Calculations on P4Pd4Y3 [Immm, #71] with r²SCAN yield a mean atomic volume of 17.4 A^3/atom. With r²SCAN+rVV10, we obtain for Ba4NTe [C2/c, #15] a mean atomic volume of 45.7 A^3/atom. Calculations on AuNiPSr [P4/nmm, #129] with r²SCAN yield a mean atomic volume of 20.0 A^3/atom. With r²SCAN+rVV10, we obtain for AlAsS4 [I222, #23] a mean atomic volume of 25.6 A^3/atom. Calculations on La7Pt5 [C2/m, #12] with r²SCAN yield a mean atomic volume of 29.7 A^3/atom. Calculations on Ac3N2Cl3 [Cmcm] with r²SCAN+rVV10 yield a mean atomic volume of 24.5 A^3/atom. Calculations on Ca2MgSnCl8 [P2/m] with r²SCAN+rVV10 yield a mean atomic volume of 26.4 A^3/atom. Calculations on OSb2Sr3 [Cmcm, #63] with r²SCAN+rVV10 yield a mean atomic volume of 29.3 A^3/atom. Calculations on Hf2LaPd9 [P4/mmm, #123] with r²SCAN yield a mean atomic volume of 16.6 A^3/atom. With r²SCAN, we obtain for Ge6Mg7Pr4 [C2/m, #12] a mean atomic volume of 23.2 A^3/atom. With r²SCAN+U, we obtain for CuNaO4Pt [C2/m, #12] a mean atomic volume of 12.1 A^3/atom. With r²SCAN, we obtain for BaSbAsO6 [P312] a mean atomic volume of 14.7 A^3/atom. Calculations on Cu3Hf2Zr3 [Immm, #71] with r²SCAN yield a mean atomic volume of 18.6 A^3/atom. Calculations on Au3Cr [I4/mmm, #139] with r²SCAN yield a mean atomic volume of 17.0 A^3/atom. In experiments on ZrO2 (P21/c), the volume is 11.88 Å³/atom (diffraction). With r²SCAN, we obtain for zirconia (ZrO2) [Pnma, #62] a mean atomic volume of 11.9 A^3/atom. Calculations on Pt2NiAl [Cmmm] with r²SCAN yield a mean atomic volume of 13.6 A^3/atom.